Formula; Symmetry; System; measured; Theory; Result
Ba2CuAuO4; P4/mmm; -2% biaxial strain in the (100) plane; -; PBEsol; "density of states within about 0.2 eV of the Fermi energy 0.645 states/eV per atom; spin polarization P close to the Fermi level -20.83 %; maximum site-projected spin moment 0.120 μ_B; energy difference ΔE with respect to the unstrained lattice 6.196 meV atom⁻¹; average of the two in-plane principal stresses (tension taken as positive) -3.047 GPa"
Ga2Sc; P6/mmm, No. 191; -; Ga2Sc (Imma): volume 18.06 Å³/atom (diffraction); AM05; volume per atom 17.1 Å³ per atom